{"formula": "tetragonal AgCu2Cl4", "sg": "P-42m, no. 111", "case": "under an applied pressure of 1 GPa", "xc": "r2SCAN meta-GGA", "volume [Å³/atom]": 23}
{"formula": "tetragonal Ti2Co", "sg": "I4/mcm, no. 140", "lab value": "Ti2Co (Fd-3m): volume = 12.70 Å³/atom (diffraction)", "xc": "PET-OMat-S (machine-learned potential)", "volume [Å³/atom]": 15}
{"formula": "tetragonal FeAlGe", "sg": "I4mm, no. 107", "xc": "DFT (PBEsol)", "volume [Å³/atom]": 13}
{"formula": "rhombohedral La2Co2Ge", "sg": "R-3m, no. 166", "xc": "r2SCAN meta-GGA", "volume [Å³/atom]": 24}